HSE06+BSE run on AlAsO4 in P3121, under biaxial strain of +1.5% in the (0001) plane, other dimensions fixed finished: binding energy of the first direct exciton = 1.539 eV, photon energy of the first optically allowed exciton resonance = 5.184 eV, 589 nm refractive index with excitonic contributions included = 1.648; vs measured: unstrained AlAsO4 (trigonal, P3121): refractive index 1.596 (at 589.6 nm)
MACE-MPA-0 (machine-learned potential) run on YLuPdZnO6 in R3 finished: formation enthalpy = -2.3 eV per atom
DFT (LDA) run on CaO finished: volume per atom = 13 Å³ per atom; vs measured: volume 13.95 Å³/atom (298 K, diffraction)
AM05 run on Cu2Sb-type MnAlGe, -2% [001] uniaxial strain finished: magnetic moment = 0.7 Bohr magnetons per atom; vs measured: unstrained MnAlGe (Cu2Sb type, P4/nmm): saturation moment per atom 0.567 μB (spontaneous moment)